First-principles data

According to rev-vdW-DF2, Al4B4N7As (Pmm2, no. 25) has a volume of 12.6 Å³/atom. According to rSCAN, zinc-blende Si0.5Ge0.5 (F-43m, no. 216) has a volume of 21.4 Å³/atom. At the PET-MAD-S 1.6 (machine-learned potential) level, Li2ZrWO6 (R3, no. 146) shows a volume of 10.7 Å³/atom. According to MACE-MPA-0 (machine-learned potential), CoNiAl2 (P4/mmm, no. 123) (at 16 GPa) has a volume of 11.0 Å³/atom. At the DFT (r2SCAN) level, KLiTa2O6 (R3m, no. 160) shows a volume of 15.4 Å³/atom. According to PET-OMat-S (machine-learned potential), Sc2InAlN4 (C2/m) has a volume of 11.1 Å³/atom. At the DFT-PBE level, InAlGa2N3P (Pm) (-1% biaxial strain in the (001) plane) shows a volume of 14.4 Å³/atom. As measured, unstrained CaZn2P2 (P-3m1) has a volume of 19.31 Å³/atom (diffraction). According to DFT-PBEsol, CaZn2P2 (P-3m1) (-0.75% biaxial strain in the (11-20) plane) has a volume of 18.3 Å³/atom. When unstrained H2CdO2 (Cm) is measured, the volume is 9.85 Å³/atom (diffraction). According to PET-OMAD-S+D3(BJ) (machine-learned potential), β-H2CdO2 (-0.8% biaxial strain in the (0001) plane) has a volume of 9.3 Å³/atom. Measurements on Fe (Im-3m) find a volume of 11.77 Å³/atom (300 K, diffraction). According to DFT (LDA), bcc Fe has a volume of 10.6 Å³/atom. According to rev-vdW-DF2, PbGe2C (P3m1) has a volume of 19.6 Å³/atom. At the DFT-PBE level, MgNi2O4 (Fddd, no. 70) (remark: not the ground state) shows a volume of 10.2 Å³/atom. At the PBE+D3(BJ) level, BiSb3Te6 (Pm, no. 6) shows a volume of 32.0 Å³/atom. At the PET-MAD-S 1.6 (machine-learned potential) level, TaAsO5 (Pnma) shows a volume of 15.8 Å³/atom. According to DFT-PBEsol, CGe2Si7 (R3m, no. 160) has a volume of 18.5 Å³/atom. According to PET-OMat-S (machine-learned potential), Ni2GeSi (P21) (-2.4% biaxial strain in the (001) plane) has a volume of 12.3 Å³/atom. At the DFT (LDA) level, NaBi2 (Fd-3m) shows a volume of 33.2 Å³/atom. At the DFT-PBEsol level, LiInCl4 (R-3m, no. 166) (at 4 GPa) shows a volume of 20.2 Å³/atom. According to DFT-PBE, Ba2ZrSi2O8 (P4bm, no. 100) has a volume of 15.8 Å³/atom. According to PBE+U, Co2GaAlO5 (P6_3/mmc, no. 194) has a volume of 11.0 Å³/atom. As measured, unstrained GeO2 (P42/mnm) has a volume of 9.23 Å³/atom (diffraction). At the DFT-PBE level, GeO2 (Cc, no. 9) (+0.75% biaxial strain in the (001) plane) shows a volume of 17.1 Å³/atom. According to DFT (r2SCAN), SnGeSi2O8 (Immm, no. 71) has a volume of 9.2 Å³/atom. Experimentally, CoPt (P4/mmm) has a volume of 13.34 Å³/atom (diffraction). At the DFT (LDA) level, L10 CoPt (P4/mmm, no. 123) shows a volume of 12.6 Å³/atom. According to DFT-PBE, AuCuAl4 (Cccm, no. 66) (-2.4% uniaxial strain along [100]) has a volume of 16.1 Å³/atom.